Computed values

We ran r²SCAN on CaRaBaTeO6 (F-43m, No. 216) and found that its average volume per atom is 15.2 Å^3/atom.
When Ta3Cu2 (P-3m1, No. 164) is calculated with GGA-PBEsol, the average volume per atom is 16.3 Å^3/atom.
We ran PBEsol+D3(BJ) on antiperovskite Sr3PbO (Pm-3m) and found that its average volume per atom is 25.8 Å^3/atom. When it is measured, the volume is 27.32 Å³/atom (diffraction).
We ran optB88-vdW on BaHfAs2 (P63/mmc) and found that its average volume per atom is 27.0 Å^3/atom.
We ran GGA-PBEsol on B4P2AsSb (P3m1) and found that its average volume per atom is 13.5 Å^3/atom.
We ran GGA-PBEsol on TaW2B6 (R-3m) (-1.5% uniaxial strain along [11-20]) and found that its average volume per atom is 8.8 Å^3/atom.
When B2 CoGa (Pm-3m) (+1% biaxial strain in the (111) plane) is calculated with LAK, the average volume per atom is 12.2 Å^3/atom. When unstrained CoGa (Pm-3m) is measured, the volume is 11.92 Å³/atom (diffraction).
We ran GGA-PBEsol on AlSc2YN4 (Cmmm, No. 65) (ε_biax = +1.2% in the (010) plane) and found that its average volume per atom is 11.4 Å^3/atom.
When Ga3NiHf2 (R-3m, No. 166) is calculated with SevenNet-0 (machine-learned potential), the average volume per atom is 15.9 Å^3/atom.
When CrPdNi4 (F-43m) is calculated with MS-PBEl (remark: not the ground state), the average volume per atom is 12.0 Å^3/atom.
When chalcopyrite GaLiSe2 is calculated with SevenNet-l3i5+D3(BJ) (machine-learned potential), the average volume per atom is 22.8 Å^3/atom. Experimentally, GaLiSe2 (Pna21) has a volume of 22.98 Å³/atom (diffraction).
When FeSi2 (Fm-3m) (-0.5% biaxial strain in the (111) plane) is calculated with r²SCAN, the average volume per atom is 12.7 Å^3/atom. As measured, unstrained FeSi2 (P4/mmm) has a volume of 12.88 Å³/atom (diffraction).
When Ta2ZrC (Cmmm, No. 65) (ε_biax = -1% in the (001) plane) is calculated with vdW-DF-cx, the average volume per atom is 15.8 Å^3/atom.
We ran r2SCAN+SOC on Pd2B (Pnnm, No. 58) and found that its average volume per atom is 12.7 Å^3/atom. Measurements on Pd2B (Pnnm) find a volume of 12.47 Å³/atom (diffraction).
When InIrFeZr (F-43m, No. 216) is calculated with PET-OMat-S (machine-learned potential), the average volume per atom is 16.6 Å^3/atom.
When ordered Si0.5Sn0.5 (Cm, No. 8) (external pressure of 1.5 GPa) is calculated with PET-OMat-S (machine-learned potential), the average volume per atom is 26.8 Å^3/atom.